Simulation summary

Task: estimate the PBEsol+SOC result for Cs2NpBr6 (space group Fm-3m).
Answer: magnetic moment 0.30 μB per atom

Q: What does HSE06 give for Fe5Si (11-20) (space group P-3m1) (d_slab = 7.9 Å)?
A: The magnetic moment is 2.33 μB per atom.

Task: estimate the r²SCAN+rVV10 result for La3Fe2B2N3 (100) (space group I4/mmm) (d_slab = 3.6 Å).
Answer: magnetic moment 0.63 μB per atom

Task: estimate the HSE12s result for a (110) film of Fe2CuAl3 (about 8 Å thick, with Mn for the outermost Cu).
Answer: magnetic moment 1.16 μB per atom

As measured, FeB (beta-FeB type, Pnma) has a saturation moment per atom of 0.55 μB (4 K, magnetometry).
Q: What does HISS give for iron monoboride (space group Cmcm)?
A: The magnetic moment is 1.47 μB per atom.

Task: estimate the HSE06 result for MoBiF6 (10-10) (space group R-3) (d_slab = 4.9 Å).
Answer: magnetic moment 0.38 μB per atom

Q: What does mBEEF give for Ti2CrIr (110) (space group Fm-3m) (d_slab = 8.6 Å)?
A: The magnetic moment is 0.54 μB per atom.

Q: What does HSEsol give for the (0001) surface of Fe4Co3 (space group R-3m) (5.7 Å film)?
A: The magnetic moment is 2.52 μB per atom.

Task: estimate the PBEsol result for a (100) film of KMnF3 (about 9 Å thick) (remark: not the ground state).
Answer: magnetic moment 1.00 μB per atom

Task: estimate the HSE06 result for CoSnF6 (space group R-3).
Answer: magnetic moment 0.38 μB per atom

Q: What does PBEsol give for Ba4MnNi3As4N2 (space group P1)?
A: The magnetic moment is 0.04 μB per atom.

Q: What does PBEsol give for HoNi2Ge2 (space group I4/mmm) (remark: not the ground state)?
A: The magnetic moment is 0.73 μB per atom.

Task: estimate the r2SCAN result for PuRu2Si2 (100) (space group I4/mmm) (d_slab = 8.2 Å).
Answer: magnetic moment 1.02 μB per atom

Q: What does PBEsol give for RhMn3Se8 (space group P-3m1)?
A: The magnetic moment is 0.70 μB per atom.

Task: estimate the rSCAN result for TaNbVO6 (space group Cm).
Answer: magnetic moment 0.33 μB per atom

Q: What does HSE06 give for TiVO4 (010) (space group Imm2) (d_slab = 9.4 Å)?
A: The magnetic moment is 0.17 μB per atom.